Simulation summary

Cu2Co (Cmcm) / EAM (force field) / incompressibility 128 GPa
PbSi5 (P21/m) / PET-OMat-S (machine-learned potential) / incompressibility 68 GPa
ordered Hf0.5Zr0.5In3 (P4/nmm), 2:2 superlattice / PET-OMat-S (machine-learned potential) / incompressibility 75 GPa
Au2TiSc (Pmm2), 3:3 superlattice / SevenNet-l3i5 (machine-learned potential) / incompressibility 112 GPa
SiGeS4 (I-4), 1 + 1 superlattice / optB88-vdW (remark: doubtful: it relaxed to a cell whose proportions differ from the given one's by over 8%) / incompressibility 30 GPa
SrO (P63/mmc) / r2SCAN meta-GGA / incompressibility 90 GPa; vs measured: SrO (Fm-3m): bulk modulus = 91 GPa (powder, high-pressure X-ray diffraction)
ZrVPt4Ga2 (P-3m1), 2 + 2 superlattice / r2SCAN meta-GGA / incompressibility 202 GPa
GaHg3Sr2Ba2 (Pmm2), 1:1 superlattice / PET-OMat-S (machine-learned potential) / incompressibility 22 GPa
AgCu2InBi2 (P-4m2) / PET-OMat-S (machine-learned potential) / incompressibility 59 GPa
NiCoW8 (P4/n), 2:2 superlattice / EAM (force field) / incompressibility 229 GPa
Nb3Hf3Si2 (R-3), 2:2 superlattice / MACE-MPA-0 (machine-learned potential) / incompressibility 163 GPa
Pt2B (Pnnm) / HSE06 hybrid DFT / incompressibility 244 GPa
Ga2TiCd (P4/mmm) / r2SCAN meta-GGA / incompressibility 103 GPa
Al4PtRh2 (R-3m) / DFT (PBEsol) / incompressibility 174 GPa
Fe3MnZr2Hf2 (P4mm), 2:2 superlattice / MACE-MPA-0 (machine-learned potential) / incompressibility 139 GPa
SnTiS4 (I-4), 1:1 superlattice / PET-OMat-S (machine-learned potential) / incompressibility 11 GPa
Ca2ZnCdP2 (Cm), 1 + 1 superlattice / DFT (PBEsol) / incompressibility 60 GPa
ordered Zr0.5Ti0.5MnCo (P-4m2), 2:2 superlattice / DFT (PBEsol) / incompressibility 194 GPa
ordered Ta0.5Nb0.5Mo4 (P4/n), 2:2 superlattice / SevenNet-0 (machine-learned potential) / incompressibility 232 GPa
AgTi2Zr2 (Cmmm), 1:1 superlattice / EAM (force field) / incompressibility 103 GPa
BiCuCa (F-43m) / PET-OMAD-S (machine-learned potential) / incompressibility 52 GPa
VLaN2 (P4/mmm) / PET-OMat-S (machine-learned potential) / incompressibility 173 GPa
Mg2Ca6CN (P4/mmm), 1:1 superlattice / DFT (PBEsol) / incompressibility 42 GPa
Ru3Ir3Nb2 (P-3m1), 2:2 superlattice / DFT (PBEsol) / incompressibility 318 GPa